Simulation summary

* hcp Co (space group P63/mmc): r2SCAN volume 11 Å³ per atom [expt.: volume = 11.08 Å³/atom (diffraction)]